PBEsol gives intermetallic TiNbMo6 in Amm2, #38 an elastic Debye temperature of 432.1 K.
PBEsol gives intermetallic Ru5Ga in Cmmm, #65 an elastic Debye temperature of 419.8 K.
LDA gives Ti2SiC in P4/mmm, #123 an elastic Debye temperature of 645.0 K.
PBEsol gives TaCoRh2 in P4/mmm an elastic Debye temperature of 474.3 K.
LDA gives TiSiC2 in P3m1, #156 an elastic Debye temperature of 688.1 K.
PBEsol gives CaPtGe in Imm2 an elastic Debye temperature of 273.7 K.
r2SCAN gives Hf4CN3 in Cmmm, #65 an elastic Debye temperature of 536.9 K.
PBEsol predicts that lithium metathioborate in I-42d, #122 has an elastic Debye temperature of 543.6 K.
PET-OMAD-S (machine-learned potential) predicts that trititanium aluminide in Pmmn, #59 has an elastic Debye temperature of 481.2 K. In experiments on Ti3Al (P63/mmc), the Debye temperature is 495 K (polycrystal, calorimetric, specific heat).
PBEsol predicts that AgNiTe2 in R-3m has an elastic Debye temperature of 210.1 K.
PBEsol predicts that InGa2AlSb2As2 in Cm, #8 has an elastic Debye temperature of 270.7 K.
PBEsol gives intermetallic CdZrZn2 in P4/mmm, #123 an elastic Debye temperature of 287.3 K.
HSE06 gives intermetallic HfRh2Ga in I4/mmm, #139 an elastic Debye temperature of 357.9 K.
r2SCAN gives Sc4AsTe3 in Cmmm, #65 an elastic Debye temperature of 314.4 K.
HSE06 gives Lu2SiS in R-3m, #166 an elastic Debye temperature of 294.1 K.
HSE06 predicts that intermetallic LaPdNiZn in R3m, #160 has an elastic Debye temperature of 240.0 K.
PBEsol predicts that strontium magnesium sulfide (Sr4MgS5) in I4/mmm, #139 has an elastic Debye temperature of 355.4 K.
PBEsol+D3(BJ) predicts that ordered Ba0.5Sr0.5Te in R3m, #160 has an elastic Debye temperature of 184.7 K.
PBEsol gives cadmium lead arsenide (CdPbAs2) in P-4m2, #115 an elastic Debye temperature of 176.6 K.
PBEsol gives potassium thallium chloride (K2TlCl3) in Immm, #71 an elastic Debye temperature of 172.0 K.
vdW-DF-cx predicts that CaAu2In in P4/mmm has an elastic Debye temperature of 198.2 K.
PET-OMat-S (machine-learned potential) gives In2Ga3BSb6 in Pmm2, #25 an elastic Debye temperature of 226.5 K.
PBEsol gives strontium magnesium thallium chloride (SrMgTl2Cl6) in R-3, #148 an elastic Debye temperature of 154.8 K.
PBEsol predicts that ruthenium aluminum phosphide (Ru2AlP) in P4/mmm, #123 has an elastic Debye temperature of 526.3 K.
PBEsol predicts that 4H-silicon carbide in P6_3mc, #186 has an elastic Debye temperature of 1144 K. Experimentally, it has a Debye temperature of 1300 K (4H, 300 K).
HSE06 gives Mg2PbSiAs4 in I-4, #82 an elastic Debye temperature of 267.0 K.
PBEsol predicts that lead copper sulfide (Pb2CuS3) in Immm, #71 has an elastic Debye temperature of 232.0 K.
PBEsol predicts that Nb5Pt in Cmmm has an elastic Debye temperature of 344.6 K.
PET-OMat-S (machine-learned potential) predicts that intermetallic V5Fe3 in Cmmm, #65 has an elastic Debye temperature of 499.4 K.
LC-ωPBE predicts that Li2SrI4 in C2/m has an elastic Debye temperature of 113.6 K.
LDA predicts that BaSn3Te4 in Pm-3m has an elastic Debye temperature of 193.5 K.
HSE06 predicts that intermetallic V2Au in C2/m, #12 has an elastic Debye temperature of 334.3 K.